DFT results

According to r²SCAN, CuPN₂ in I4̄2d, tetragonal (under biaxial strain of -0.8% in the (100) plane) (remark: doubtful) has a hole mass (harmonic mean over directions) of 2.044 m_e.
At the r2SCAN+SOC level, Rb₄In₄As₃P in P1, triclinic (lattice fixed to that of K₄In₄As₃P) shows a hole mass (harmonic mean over directions) of 1.131 m_e.
At the mTASK level, Sc2In2Sb3F3 in C2 (remark: doubtful: the gap is so narrow that the bands may be inverted) shows a hole mass (harmonic mean over directions) of 0.393 m_e.
At the LDA level, GaAl₅P₄As₂ in Cm, monoclinic (under biaxial strain of -2% in the (001) plane) shows a hole mass (harmonic mean over directions) of 0.354 m_e, an energy relative to the unstrained cell of 8.109 meV/atom and a mean in-plane stress, positive in tension of -3.208 GPa.
According to rVV10, C10H2F4O2Se in P-1 (remark: doubtful) has a hole mass (harmonic mean over directions) of 7.377 m_e.
At the r²SCAN level, delafossite CuAlO2 in R-3m (-2% uniaxial strain along [0001]) (remark: doubtful) shows a hole mass (harmonic mean over directions) of 3.128 m_e. In the lab, unstrained CuAlO2 (delafossite 3R, R-3m) shows a hole mass of 0.6 m_e (single crystal, in the basal plane, 300 K, ARPES).
According to GGA-PBEsol, CaTl₂I₄ (calcium thallium iodide) in C2/m, monoclinic has a hole mass (harmonic mean over directions) of 1.672 m_e, a shear modulus (Hill average) of 6.98 GPa, a Young's modulus (Hill average) of 17.55 GPa, a Poisson's ratio (Hill average) of 0.258 and a longitudinal speed of sound in a polycrystal of 1.937 km/s.
At the LDA level, GaAsAl₄N₂P₄ in Cm, monoclinic shows a hole mass (harmonic mean over directions) of 1.093 m_e.
At the r²SCAN level, RuAsS in P21 shows a hole mass (harmonic mean over directions) of 1.039 m_e.
According to LDA, HfSn₂S₄Se₂ in Cm, monoclinic has a hole mass (harmonic mean over directions) of 0.421 m_e.
According to r2SCAN-L, SrCdTi₂N₄ (strontium cadmium titanium nitride) in P4mm, tetragonal has a hole mass (harmonic mean over directions) of 0.508 m_e.
At the r2SCAN+rVV10 level, tungsten ditelluride in P6̄m2, hexagonal (under biaxial strain of -0.5% in the (0001) plane) (remark: doubtful) shows a hole mass (harmonic mean over directions) of 0.597 m_e.